- plattnerite (PbO2), ε_[100] = +1.5%, uniaxial: r²SCAN energy relative to the unstrained cell 0.593 meV/atom, uniaxial stress, positive in tension 0.949 GPa
- Al3TiRh4 (P4/mmm), on the lattice of Mg3TiRh4: GGA-PBEsol density of states within about 0.2 eV of the Fermi level 0.599 states/eV per atom
- Ag2CuSn (P4/mmm, #123): r2SCAN+SOC volume 17.3 Å³/atom
- NaLiZnPbSe4 (Pc, #7): GGA-PBEsol (remark: without LO-TO splitting) top optical phonon 331 cm-1
- ScAu5 (P-62m, #189): OFR2 calculated band gap 0.00 eV
- K3In2I5 (C2/m): GGA-PBEsol static permittivity 11.1
- Mo2AlC (R-3m, #166): WC calculated band gap 0.00 eV
- MgCd3S4 (P3m1, #156), uniaxial ε_[0001] = +3%, ε⊥ = 0: DFT-LDA energy relative to the unstrained cell 6.009 meV/atom, uniaxial stress, positive in tension 2.938 GPa
- Ru2PtAl3 (P4/mmm, #123): r²SCAN density of states within about 0.2 eV of the Fermi level 0.406 states/eV per atom, Drude plasma energy (mean over directions) 5.603 eV, Drude plasma energy (in the basal plane) 6.108 eV, Drude plasma energy (along c) 4.423 eV, resistivity times mean free path, ρλ (mean over directions) 11.71 10⁻¹⁶ Ω m², resistivity times mean free path, ρλ (in the basal plane) 9.418 10⁻¹⁶ Ω m²
- In3AlAs4 (Pm, #6): GGA-PBEsol volume 26.7 Å³/atom
- Cs2PtF4Cl2 (I4/mmm, #139), ε_[001] = -1%, uniaxial: GGA-PBEsol static permittivity 7.1
- AlSiCN (P3m1, #156), -1.2% equibiaxial strain in (0001): CHGNet 0.3.0+D3(BJ) (machine-learned potential) volume 10.1 Å³/atom
- Cd3ZnTe4 (R3m, #160): GGA-PBEsol (remark: without LO-TO splitting) top optical phonon 182 cm-1
- Zn7S2Se3Te2 (R3m, #160): r2SCAN+rVV10 mean electron mass 0.15 m_e
- AgZrTa (Cmme): PET-OMAD-S (machine-learned potential) lowest optical phonon at the zone centre (negative if imaginary) 20.84 cm⁻¹
- Ta4CuGa (I422, #97): HSE lowest optical phonon at the zone centre (negative if imaginary) 59.27 cm⁻¹
- Nb2Mn (I4/mcm): DFT-LDA density of states within about 0.4 eV of the Fermi level 1.419 states/eV per atom, largest spin moment on one atom 0.000 μB
- Zr2NbC2 (C2/c, #15): GGA-PBEsol phonon-limited resistivity at 300 K 26.3 μΩ cm
- InGa7Sb8 (F-43m, #216): GGA-PBEsol energy of mixing from InSb and GaSb in the F-43m structure 8.894 meV/atom, Poisson's ratio (Hill average) 0.270, Vickers hardness (empirical estimate) 4.072 GPa, longitudinal speed of sound in a polycrystal 3.914 km/s, transverse speed of sound in a polycrystal 2.199 km/s, elastic Debye temperature 236.2 K
- K3TaS4 (I-43m, #217): PET-OMat-S (machine-learned potential) volume 30.4 Å³/atom; vs measured: K3TaS4 (Pnma): volume = 29.71 Å³/atom (293 K, diffraction)
- CdZn2SSe2 (Cm): Stillinger-Weber (force field) lowest optical phonon at the zone centre (negative if imaginary) 93.34 cm⁻¹
- In2Al4P5Sb (P3m1): HSE (remark: doubtful: it includes the strain energy of another functional's geometry) energy of formation -0.48 eV/atom
- Ga4AlP3Sb2 (R3m, #160): PET-MAD-S 1.6 (machine-learned potential) bulk modulus 65 GPa
- wurtzite CdSe (P63mc), +1% biaxial strain in the (10-10) plane: GGA-PBEsol calculated band gap 0.46 eV; vs measured: unstrained CdSe (P63mc): band gap = 1.7 eV (bulk)
- TaHfW3 (I4mm, #107): rev-vdW-DF2 calculated band gap 0.00 eV
- insoluble anhydrite (CaSO4): r²SCAN energy of formation -2.40 eV/atom; vs measured: formation enthalpy = -1434.1 kJ/mol (orthorhombic, 298 K)
- CaMn2As2 (P-3m1): HSE (remark: not the ground state; without LO-TO splitting) top optical phonon 217 cm-1
- Zr3SSeTe4 (P3m1, #156): SevenNet-0 (machine-learned potential) (remark: doubtful: it includes the strain energy of another functional's geometry) energy of formation -1.06 eV/atom
- LuCoH6 (R-3m, #166), +2.25% equibiaxial strain in (0001): r²SCAN lattice constant a 4.294 Å, lattice constant c 10.83 Å, density 6.912 g/cm³, mean distance to the nearest neighbour 1.609 Å, shortest distance from Lu to its first shell of neighbours 2.357 Å, longest distance from Lu to its first shell of neighbours 2.357 Å
- RbCsO (F-43m): DD-PBE0 onset of strong absorption (10 per μm) 4.466 eV, reflectance at 589 nm 9.028 %, refractive index at 589 nm 1.859, extinction coefficient at 589 nm 0.000, refractive index at 193 nm 1.947, extinction coefficient at 193 nm 0.145
- Nb4Ru2Mo3 (P-3m1, #164): DFT-LDA calculated band gap 0.00 eV
- KYSe2 (C2/m): r²SCAN static permittivity 11.4